First-principles data

crystal & symmetry & system & theory & remark & result & measured \\
\hline
CuInSnS4 & Imma & - & HSE & - & calculated band gap 1.33 eV & CuInSnS4 (alloy, Fd-3m): band gap = 1.52 eV (UV-vis-NIR spectroscopy) \\
DyAg7Al5 & Imm2 & - & r²SCAN & 4f moments left out & total magnetic moment per atom 0.00 μB per atom & - \\
Hf4LiN5 & I4/m, no. 87 & - & r²SCAN & - & heat of formation -1.85 eV atom⁻¹ & - \\
Fe5In2Si & I4/mmm, no. 139 & - & r²SCAN & - & volume per atom 14.0 Å^3/atom & - \\
Al16AsBGe6O40 & Pm, no. 6 & non-spin-polarized & r²SCAN & - & volume per atom 11.1 Å^3/atom & - \\
Gd2Hg & I4/mmm & (110) surface & r²SCAN & - & ΔE_ads of undissociated NH3 at the r²SCAN level -0.87 eV & - \\
As2Cu4Sr & R-3m, no. 166 & (0001) facet & r²SCAN & - & r2SCAN-calculated hydrogen adsorption energy ΔE_H -0.86 eV; CH3 adsorption energy (r2SCAN) -0.20 eV; E_ads(H) − E_ads(CH3) (r²SCAN) -0.66 eV & - \\
SSe4Zn5 & R3m, no. 160 & - & HSE & - & calculated smallest direct band-gap energy E_g,dir 2.45 eV; calculated band gap with SOC 2.32 eV & ZnS0.2Se0.8 (P63mc): band gap = 2.84 eV (nanostructure, UV-vis absorption edge) \\